Ni [Fm-3m]
functional: PBE
elastic stiffness coefficient c12: 156.7 GPa
elastic stiffness coefficient c44: 129.5 GPa
maximum site-projected spin moment: 0.669 μB
measured: C12 = 147.3 GPa (cubic, single crystal, 298 K), C44 = 118.5 GPa (298 K), ordered moment = 0.6 μB (for Ni, reduced to saturation at 0 K)

Co [Fm3̄m]
functional: PBEsol
elastic stiffness coefficient c12: 184.1 GPa
elastic stiffness coefficient c44: 157.3 GPa
maximum site-projected spin moment: 1.632 μB
polycrystalline Poisson's ratio ν (Hill average): 0.290
speed of sound (longitudinal, polycrystalline): 6.332 km/s
speed of sound (shear waves, polycrystal): 3.442 km/s
measured: C12 = 160 GPa (298 K), C44 = 92 GPa (298 K), Poisson's ratio = 0.337 (β (fcc), 298 K); Co (P63/mmc): longitudinal speed of sound = 5.73 km/s (298 K), transverse speed of sound = 3.04 km/s; Co (cubic close-packed (fcc), nanocrystalline, Fm-3m): ordered moment = 1.8 μB (film, 21.6 nm, for Co, 300 K, SQUID magnetometry)

bcc Fe
functional: LDA
elastic stiffness coefficient c12: 206.1 GPa
elastic stiffness coefficient c44: 153.3 GPa
maximum site-projected spin moment: 2.030 μB
polycrystalline Poisson's ratio ν (Hill average): 0.303
speed of sound (longitudinal, polycrystalline): 6.834 km/s
speed of sound (shear waves, polycrystal): 3.630 km/s
measured: C12 = 141 GPa (α, bcc, single crystal, 298 K), C44 = 117.8 GPa (single crystal, 300 K), ordered moment = 2.175 μB (α, for Fe, 300 K, spin moment), Poisson's ratio = 0.28 (welded), longitudinal speed of sound = 5.85 km/s (293 K, isotropic solid), transverse speed of sound = 3.1 km/s (bcc, 298 K)